Calculations on L12 TaIr3 in Pm-3m with GGA-PBEsol yield a volume of 14.7 Å³ per atom. When TaIr3 (Pm-3m) is measured, the volume is 14.70 Å³/atom (diffraction). With GGA-PBEsol, we obtain for Co in Fm-3m a volume of 10.4 Å³ per atom. Measurements on Co (Fm-3m) find a volume of 11.13 Å³/atom (diffraction). Calculations on Ruddlesden–Popper Sr₃Ru₂O₇ in I4/mmm with GGA-PBE yield a volume of 13.4 Å³ per atom. Experiment gives it a volume of 12.96 Å³/atom (diffraction). Calculations on Co₄SnP in P6̄m2 with MACE-MPA-0 (machine-learned potential) yield a volume of 12.3 Å³ per atom. Calculations on RbHgCrF₆ in Imma with PBE+U yield a volume of 16.9 Å³ per atom. With PBE+SOC, we obtain for rock-salt CaTe in Fm-3m a volume of 32.9 Å³ per atom. In experiments on it, the volume is 31.93 Å³/atom (diffraction). Calculations on YAl₄N₅ in Immm with MACE-MPA-0+D3(BJ) (machine-learned potential) yield a volume of 9.7 Å³ per atom. With MACE-MPA-0 (machine-learned potential), we obtain for HfTiO₄ in P4̄m2 (20 GPa) a volume of 9.6 Å³ per atom. Calculations on Ge5Si3 in Amm2 (at 5 GPa) with SevenNet-l3i5 (machine-learned potential) yield a volume of 21.1 Å³ per atom. Calculations on calcite-type GaBO₃ in R3̄c with r2SCAN meta-GGA yield a volume of 8.6 Å³ per atom. When it is measured, the volume is 8.53 Å³/atom (100 K, diffraction). With GFN1-xTB (tight binding), we obtain for SnPb₃Se₄ in Cmmm ((001) in-plane biaxial strain of -1.5%) a volume of 24.5 Å³ per atom. With GGA-PBE, we obtain for HfZrO₄ in Pc (10 GPa) a volume of 11.0 Å³ per atom. Calculations on Sb₂Se₃ in Pnma with MACE-MPA-0+D3(BJ) (machine-learned potential) yield a volume of 27.4 Å³ per atom. When it is measured, the volume is 27.09 Å³/atom (diffraction). Calculations on Li₂ZrWO₆ in R3 with GGA-PBE yield a volume of 11.1 Å³ per atom. With SevenNet-0 (machine-learned potential), we obtain for In₃Sn₂ in Fmmm ((001) in-plane biaxial strain of +0.8%) (remark: doubtful: it relaxed to a cell whose proportions differ from the given one's by over 8%) a volume of 27.6 Å³ per atom. With DFT-LDA, we obtain for GaB₅N₅P in P3m1 a volume of 9.8 Å³ per atom.